First-principles data

According to GW (G0W0 from PBE), HInO2 (Pmn2_1) (-3.6% (001) biaxial strain) has a calculated minimum vertical band gap of 3.300 eV. As measured, HInO2 (Pmn21) has an optical gap of 3.7 eV (at an unstated temperature, by diffuse reflectance, on a powder).